DFT results

Compound, Space group, Case, Theory, Result, expt.
AuBe5-type ZrNi₅, -, -, "r2SCAN+DMFT at 600 K with a fixed double counting, paramagnetic", "paramagnetic DMFT band gap 0.0 eV; largest equal-time local moment ⟨m_z²⟩^(1/2) from dynamical mean-field theory (DMFT) 1.01 Bohr magnetons; maximum persistent local moment μ_loc (one Cartesian component, paramagnetic DMFT) 0.31 Bohr magnetons", "band gap = 0 eV (AuBe5 type, a metal, no gap)"
CoNi, "R3̄m, no. 166", -, "r2SCAN+DMFT at 600 K with a fixed double counting, paramagnetic", "paramagnetic DMFT band gap 0.0 eV; largest equal-time local moment ⟨m_z²⟩^(1/2) from dynamical mean-field theory (DMFT) 1.57 Bohr magnetons; maximum persistent local moment μ_loc (one Cartesian component, paramagnetic DMFT) 0.69 Bohr magnetons", -
Heusler Co₂TiAl, "Fm3̄m, no. 225", -, "PBEsol+DMFT at 600 K with a fixed double counting, paramagnetic", paramagnetic DMFT band gap 0.0 eV; correlation-induced mass enhancement calculated with DMFT 1.71; γ_DMFT per f.u. 19.6 mJ/(mol K²); largest equal-time local moment ⟨m_z²⟩^(1/2) from dynamical mean-field theory (DMFT) 1.58 Bohr magnetons; DMFT local moment m_loc on long timescales 0.37 Bohr magnetons, -
Pt5Cu4, P-3m1, "double counting: fixed, bands: pbesol, kelvin: 600", "PBEsol+DMFT at 600 K with a fixed double counting, paramagnetic", "paramagnetic DMFT band gap 0.0 eV; correlation-induced mass enhancement calculated with DMFT 1.00; maximum persistent local moment μ_loc (one Cartesian component, paramagnetic DMFT) 0.00 Bohr magnetons", -
HfTiP, Pnma, -, "r2SCAN+DMFT at 600 K with a fixed double counting, paramagnetic", "paramagnetic DMFT band gap 0.0 eV; correlation-induced mass enhancement calculated with DMFT 1.20; γ_DMFT per f.u. 6.7 mJ/(mol K²); largest equal-time local moment ⟨m_z²⟩^(1/2) from dynamical mean-field theory (DMFT) 1.62 Bohr magnetons; maximum persistent local moment μ_loc (one Cartesian component, paramagnetic DMFT) 0.20 Bohr magnetons", -
Fe₂Co₃Al, "Cmmm, no. 65", "double counting: fixed, bands: r2scan, kelvin: 600", "r2SCAN+DMFT at 600 K with a fixed double counting, paramagnetic", "paramagnetic DMFT band gap 0.0 eV; maximum persistent local moment μ_loc (one Cartesian component, paramagnetic DMFT) 2.42 Bohr magnetons; largest equal-time local moment ⟨m_z²⟩^(1/2) from dynamical mean-field theory (DMFT) 2.68 Bohr magnetons", -
Sr2NiNbO6, I4/m, "double counting: following, bands: pbesol, kelvin: 1200", "PBEsol+DMFT at 1200 K, paramagnetic", "paramagnetic DMFT band gap 0.0 eV; correlation-induced mass enhancement calculated with DMFT 2.56; γ_DMFT per f.u. 13.8 mJ/(mol K²); maximum persistent local moment μ_loc (one Cartesian component, paramagnetic DMFT) 0.97 Bohr magnetons; largest equal-time local moment ⟨m_z²⟩^(1/2) from dynamical mean-field theory (DMFT) 1.378 Bohr magnetons", -
full-Heusler Co₂MnGe, -, -, "PBEsol+DMFT at 600 K with a fixed double counting, paramagnetic", "paramagnetic DMFT band gap 0.0 eV; largest equal-time local moment ⟨m_z²⟩^(1/2) from dynamical mean-field theory (DMFT) 3.58 Bohr magnetons; maximum persistent local moment μ_loc (one Cartesian component, paramagnetic DMFT) 3.40 Bohr magnetons", "band gap = 0 eV (L21 Heusler, metallic, no gap)"
FeNiSi, "Pnma, no. 62", -, "r2SCAN+DMFT at 600 K with a fixed double counting, paramagnetic", "paramagnetic DMFT band gap 0.0 eV; largest equal-time local moment ⟨m_z²⟩^(1/2) from dynamical mean-field theory (DMFT) 2.00 Bohr magnetons; maximum persistent local moment μ_loc (one Cartesian component, paramagnetic DMFT) 1.21 Bohr magnetons", -
Ti4TaRe, C2/m, "j: 0.0, double counting: fixed, bands: pbesol, kelvin: 600", "PBEsol+DMFT at 600 K with J = 0 eV and a fixed double counting, paramagnetic", "paramagnetic DMFT band gap 0.0 eV; correlation-induced mass enhancement calculated with DMFT 1.10; γ_DMFT per f.u. 16.2 mJ/(mol K²); maximum persistent local moment μ_loc (one Cartesian component, paramagnetic DMFT) 0.10 Bohr magnetons; largest equal-time local moment ⟨m_z²⟩^(1/2) from dynamical mean-field theory (DMFT) 1.49 Bohr magnetons", -
Zr₂Ti₂C₃, "C2/m, no. 12", -, "PBEsol+DMFT at 600 K with a fixed double counting, paramagnetic", "paramagnetic DMFT band gap 0.0 eV; correlation-induced mass enhancement calculated with DMFT 1.10; γ_DMFT per f.u. 7.4 mJ/(mol K²); largest equal-time local moment ⟨m_z²⟩^(1/2) from dynamical mean-field theory (DMFT) 1.52 Bohr magnetons; maximum persistent local moment μ_loc (one Cartesian component, paramagnetic DMFT) 0.10 Bohr magnetons", -
Fe₃Zn₂, "R3̄m, no. 166", "u: 6.5, double counting: fixed, bands: r2scan, kelvin: 600", "r2SCAN+DMFT at 600 K with U = 6.5 eV and a fixed double counting, paramagnetic", "paramagnetic DMFT band gap 0.0 eV; maximum persistent local moment μ_loc (one Cartesian component, paramagnetic DMFT) 1.40 Bohr magnetons; largest equal-time local moment ⟨m_z²⟩^(1/2) from dynamical mean-field theory (DMFT) 2.16 Bohr magnetons", -